Simulation summary

At the PBE+U level, CuSn₃O₄ in P4mm, No. 99 (P = 3 GPa) shows a net moment of 0.12 μB/atom.
According to LDA (VWN), Ni in Fm-3m has a net moment of 0.62 μB/atom. When Ni (Fm-3m) is measured, the saturation moment per atom is 0.62 μB (fcc).
According to GGA-PBE, L12 TiCo₃ in Pm3̄m, No. 221 has a net moment of 0.67 μB/atom.
At the r2SCAN meta-GGA level, AgFeGe₂O₆ in C222, No. 21 shows a net moment of 0.00 μB/atom.
At the GGA-PBE level, Zr₃CrN₄ in Pm3̄m, No. 221 (in the unit cell of HfZr₃N₄) shows a net moment of 0.41 μB/atom.
According to optB88-vdW, HfMnCo in Imma, No. 74 (remark: not the ground state) has a net moment of 0.35 μB/atom.
According to r2SCAN+rVV10, TiVS₃Se in P3m1, No. 156 has a net moment of 0.16 μB/atom.
At the GGA-PBEsol level, L10 PdFe in P4/mmm (spins ferromagnetic) shows a net moment of 1.61 μB/atom. Experiment gives Fe0.5Pd0.5 (alloy, Fm-3m) a saturation moment per atom of 1.604 μB.
According to GGA-PBE, MgGd₂Ge₂ in P4/mbm, No. 127 (uniaxial strain ε = +0.75% along [001]) has a net moment of 2.83 μB/atom.
At the LAK level, holmium oxide telluride in P3̄m1, No. 164 shows a net moment of 1.58 μB/atom.
According to vdW-DF-C09, CdCl2-type nickel dichloride (-2% isotropic strain within the (0001) plane) has a net moment of 0.67 μB/atom.
According to r2SCAN meta-GGA, MgCoAu in Amm2, No. 38 (P = 2.5 GPa) has a net moment of 0.60 μB/atom.
According to r2SCAN meta-GGA, NaCrTe2 in R-3m has a net moment of 0.75 μB/atom. As measured, NaCrTe2 (P-3m1) has a saturation moment per atom of 0.65 μB (single crystal, in a saturating field, 2 K, SQUID magnetometry).
According to rev-vdW-DF2, NbMoO₅ in Amm2, No. 38 has a net moment of 0.07 μB/atom.
According to revPBE, an isolated sheet of vanadium(IV) selenide has a net moment of 0.36 μB/atom.
According to r2SCAN meta-GGA, Co₅CdO₈ in F4̄3m, No. 216 has a net moment of 0.21 μB/atom.
According to optB88-vdW, La₂FeAl₃ in R3̄m, No. 166 has a net moment of 0.37 μB/atom.
According to GGA-PBE, LaLuNi₂O₆ in Imm2, No. 44 (FM state) has a net moment of 0.20 μB/atom.
At the GGA-PBEsol level, TiCr₃Se₆ in R3, No. 146 shows a net moment of 0.20 μB/atom.
At the vdW-DF-C09 level, chromium diantimonide in Pnnm, No. 58 (in the unit cell of NiSb₂) shows a net moment of 0.89 μB/atom. In the lab, unstrained CrSb2 (I4/mcm) shows a saturation moment per atom of 0.4 μB (saturation moment).
At the r2SCAN meta-GGA level, neodymium copper oxide in I4/mmm, No. 139 shows a net moment of 0.84 μB/atom.
At the DFT-LDA level, Fe2PtNi in Cmmm (-1% uniaxial strain along [001]) shows a net moment of 1.57 μB/atom.
According to GGA-PBE, RhNi₂Cu₂ in I4/mmm, No. 139 (in the unit cell of CoNi₂Cu₂) has a net moment of 0.24 μB/atom.
According to r2SCAN meta-GGA, Rb₃CoF₅ in P4/mbm, No. 127 has a net moment of 0.33 μB/atom.